Simulation summary

According to LDA, a sheet of GeSe (+1.5% uniaxial strain along a shortest lattice vector) has a calculated minimum vertical band gap of 0.817 eV.
According to WC, MgZn3O4 in P3m1, No. 156 has a calculated minimum vertical band gap of 1.133 eV. When MgZn3O4 (alloy, P63mc) is measured, the band gap is 3.83 eV (film, optical absorption).
At the PBEsol level, B8N7P in Fmm2, No. 42 shows a calculated minimum vertical band gap of 2.223 eV.
According to HSE06, PbTiO2S in P4mm (at 5 GPa) has a calculated minimum vertical band gap of 2.120 eV.
At the PBE level, β-cristobalite SiO2 in I-42d (+1% biaxial strain in the (001) plane, other dimensions held) shows a calculated minimum vertical band gap of 5.646 eV. In experiments on unstrained SiO2 (P42/mnm), the optical gap is 8.75 eV (single crystal, 290 K, optical absorption threshold).
At the PBEsol level, La2ZnSnO6 in P4/mmm shows a calculated minimum vertical band gap of 1.653 eV.
According to HSE06, TiSiC2 in P3m1, No. 156 (at the lattice parameters of NbSiC2) has a calculated minimum vertical band gap of 2.186 eV.
At the PBE level, SiSn in P3m1, No. 156 ((0001) plane strained biaxially by -1%) shows a calculated minimum vertical band gap of 0.330 eV.
According to GW (G₀W₀@PBE), C in Fd-3m has a calculated minimum vertical band gap of 7.294 eV. When it is measured, the smallest direct gap is 7.3 eV (diamond, 298 K).
According to revPBE, InGaO3 in R3c, No. 161 has a calculated minimum vertical band gap of 1.429 eV. When InGaO3 (β-Ga2O3 type, C2/m) is measured, the band gap is 3.3 eV (approximate).
At the PBE+D3(BJ) level, a sheet of BSb (+1.2% biaxial strain in its plane) shows a calculated minimum vertical band gap of 0.338 eV.
According to r2SCAN, B2NP in P-4m2, No. 115 has a calculated minimum vertical band gap of 0.703 eV.
At the PBE level, Ta2O5 in Pmm2, No. 25 shows a calculated minimum vertical band gap of 2.662 eV. When Ta2O5 (Amm2) is measured, the band gap is 4.0 eV (powder, diffuse reflectance).
At the GLLB-SC level, ZrTiO4 in Cmmm (+1.5% uniaxial strain along [001]) shows a calculated minimum vertical band gap of 4.507 eV. As measured, unstrained ZrTiO4 (alloy, Pbcn) has a band gap of 3.65 eV (diffuse reflectance at room temperature).
According to GLLB-SC, Li2WO4 in Fd-3m, No. 227 (ε_biax = +2.4% in the (001) plane, all other strains zero) has a calculated minimum vertical band gap of 7.147 eV.
According to PBEsol, BAlN2 in C2, No. 5 has a calculated minimum vertical band gap of 2.598 eV.
At the GFN1-xTB (tight binding) level, SnSi9 in R3m, No. 160 (under +2.25% shear between [11-20] and [0001]) (remark: doubtful: the gap is so narrow that the bands may be crossed or inverted) shows a calculated minimum vertical band gap of 0.589 eV.
According to HSE06@PBE, Mg3Zn5O8 in Pm (Pm order with 46% unlike pairs) has a calculated minimum vertical band gap of 3.354 eV.
At the PBE level, a sheet of InS (+3.2% uniaxial strain in its plane, at right angles to a shortest lattice vector, other dimensions held) shows a calculated minimum vertical band gap of 1.774 eV.
According to LAK, HfTiSi2O8 in Pm, No. 6 has a calculated minimum vertical band gap of 2.347 eV.
At the PBE+D3(BJ) level, Hf3S4Se2 in P-3m1, No. 164 (ε_biax = +2% in the (0001) plane, all other strains zero) shows a calculated minimum vertical band gap of 1.022 eV.
At the HSE06@PBE level, B1 PbS ((001) plane strained biaxially by -0.5%) shows a calculated minimum vertical band gap of 0.821 eV. Experiment gives unstrained PbS (rocksalt, Fm-3m) a smallest direct gap of 0.41 eV (300 K, direct).
According to PBE0@PBE, GeSi2O6 in C222, No. 21 (P = 3 GPa) has a calculated minimum vertical band gap of 7.503 eV.
At the mBJ level, Li2PbO3 in C2/c, No. 15 shows a calculated minimum vertical band gap of 2.178 eV.